First-principles data

* FeNiSi₂ in P2₁, #4, -3% biaxial strain parallel to (001): DFT-PBE lattice parameter a 4.320 Å, b lattice parameter 4.341 Å, c-axis lattice parameter 4.585 Å, density 6.594 g/cc, average nearest-neighbor distance 2.276 Å, shortest Fe nearest-neighbour distance 2.255 Å
* MnZnSe₂ in C2/m, #12, +1% biaxial strain parallel to (001): DFT-PBEsol lattice parameter a 6.625 Å, b lattice parameter 3.800 Å, c-axis lattice parameter 5.978 Å, density 6.140 g/cc, average nearest-neighbor distance 2.656 Å, shortest Zn nearest-neighbour distance 2.655 Å; vs experimental value: unstrained Zn0.5Mn0.5Se (alloy, wurtzite, P63mc): density = 4.7869 g/cm³ (X-ray density, X-ray diffraction)
* Y2Mn2O7 in Fd-3m: DFT-PBEsol lattice parameter a 9.849 Å, density 5.558 g/cc, average nearest-neighbor distance 1.965 Å; vs experimental value: a = 9.896 Å (powder, X-ray diffraction)
* Mg₂VAlO₅ in Cc, #9: PBE+U lattice parameter a 14.51 Å, b lattice parameter 5.496 Å, c-axis lattice parameter 5.233 Å, interaxial angle β in the conventional cell 110.4 deg
* ScPb₂NbO₆ in Amm2, #38, -0.5% biaxial strain parallel to (001): DFT-r2SCAN lattice parameter a 8.023 Å, b lattice parameter 5.812 Å, c-axis lattice parameter 5.969 Å, density 7.735 g/cc, average nearest-neighbor distance 2.032 Å, shortest O nearest-neighbour distance 1.857 Å
* LaPt₂Si in R-3m, #166, under uniaxial strain of +2% in the [11-20] direction: DFT-PBEsol lattice parameter a 4.193 Å, c-axis lattice parameter 15.55 Å, density 11.57 g/cc, average nearest-neighbor distance 2.634 Å, shortest La nearest-neighbour distance 3.092 Å, distance from lanthanum to the furthest atom in its first coordination sphere 3.565 Å
* ordered ScCl₁.₅Br₁.₅ in Pm, #6: DFT-PBEsol (remark: doubtful) lattice parameter a 8.775 Å, c-axis lattice parameter 8.941 Å
* Sn₂Si₂CGe₃ in R3m, #160, -2% biaxial strain parallel to (0001): DFT-PBEsol lattice parameter a 3.832 Å, c-axis lattice parameter 39.24 Å, density 5.226 g/cc, average nearest-neighbor distance 2.280 Å, shortest Ge nearest-neighbour distance 2.362 Å, distance from germanium to the furthest atom in its first coordination sphere 2.627 Å
* ordered AlP₀.₈₇₅As₀.₁₂₅ in R3m, #160, -1.5% biaxial strain parallel to (0001): DFT-PBE lattice parameter a 3.854 Å, c-axis lattice parameter 77.28 Å, density 2.544 g/cc, average nearest-neighbor distance 2.372 Å, shortest As nearest-neighbour distance 2.411 Å, distance from arsenic to the furthest atom in its first coordination sphere 2.469 Å
* RuCo in R-3m: DFT-PBE lattice parameter a 2.623 Å, c-axis lattice parameter 12.59 Å, density 10.62 g/cc, average nearest-neighbor distance 2.588 Å
* Ta₃SbO₁₀ in Pmm2, #25, under uniaxial strain of +2.4% in the [001] direction: DFT-PBEsol lattice parameter a 3.803 Å, b lattice parameter 3.853 Å, c-axis lattice parameter 13.34 Å, density 7.006 g/cc, average nearest-neighbor distance 1.935 Å, shortest O nearest-neighbour distance 1.885 Å
* antiperovskite Cr₃PtN, +3.6% biaxial strain parallel to (111): DFT-PBE lattice parameter a 3.898 Å, density 10.26 g/cc, average nearest-neighbor distance 2.100 Å, shortest N nearest-neighbour distance 1.949 Å, distance from nitrogen to the furthest atom in its first coordination sphere 1.949 Å, strain component in the direction normal to (111) -2.594 %; vs experimental value: unstrained Cr3PtN (Pm-3m): a = 3.879 Å (experimental column of Table 9.1)